Calculated properties

We ran r²SCAN+U on AgCoF5 (space group P2/m, no. 10) and found that its density is 4.42 g/cm³ and its energy above competing phases is 22 meV/atom.

When F2OTi (space group I4_1, no. 80) is calculated with DFT-r2SCAN, the density is 2.27 g/cm³, the energy above competing phases is 135 meV/atom and the cohesive energy is 5.75 eV/atom. As measured, F2OTi (cubic, Pm-3m) has a density of 3.09 g/cm³ (X-ray diffraction).

When CCl2N2S2 (space group P-1, no. 2) is calculated with r²SCAN+D4, the magnetic moment is 0.00 μB/atom.

When B5CTa4 (space group Cmcm, no. 63) is calculated with DFT-r2SCAN, the formation energy is -0.73 eV/atom.

We ran r²SCAN+rVV10 on tetragonal double perovskite AgAuCl6Cs2 and found that its bulk modulus is 23 GPa.

We ran DFT-r2SCAN on Li3Mg8Si4 (space group Pm-3m, no. 221) and found that its magnetic moment is 0.00 μB/atom.

When BaSi3P2S4 (space group P1) is calculated with r²SCAN+rVV10, the formation energy is -0.87 eV/atom.

We ran DFT-r2SCAN on Tl2HgSnS4 (space group I-42m) and found that its density is 6.74 g/cm³, its energy above competing phases is 10 meV/atom and its cohesive energy is 2.89 eV/atom. Measurements on it find a density of 6.876 g/cm³ (tetragonal, calculated from X-ray cell).

When CsTlSe (space group P63mc) is calculated with DFT-PBE, the density is 5.39 g/cm³, the energy above competing phases is 35 meV/atom and the cohesive energy is 2.53 eV/atom.

We ran DFT-r2SCAN on Cr5CsSe8 (space group Immm, no. 71) and found that its density is 5.38 g/cm³, its energy above competing phases is 21 meV/atom and its cohesive energy is 3.68 eV/atom.

We ran r²SCAN+U on CuFe4O8V (space group C2/m, no. 12) and found that its formation energy is -1.67 eV/atom.

We ran r²SCAN+U fit to orders, Monte Carlo on MgNi2O4 (space group Imma) (transition: Néel) and found that its Néel temperature by the fit to orders is 293 K.

We ran DFT-r2SCAN on CdLi2Pb (space group R3m, no. 160) and found that its volume is 20.4 Å³/atom. Measurements on CdLi2Pb (F-43m) find a volume of 19.97 Å³/atom (diffraction).

We ran DFT-r2SCAN on Fe7NiRh (space group P1, no. 1) and found that its largest atomic moment is 2.95 μB, its magnetisation is 2.30 T, its size of the spin polarisation at Fermi level is 45 % and its lead of parallel spins over the best other order is 111 meV per magnetic atom.

We ran DFT-r2SCAN on Cs3Rb2(SCN)5 (space group P1) and found that its volume is 26.3 Å³/atom.

We ran r²SCAN+rVV10 on Ba2ClSb (space group Fm-3m, no. 225) and found that its calculated band gap is 1.34 eV.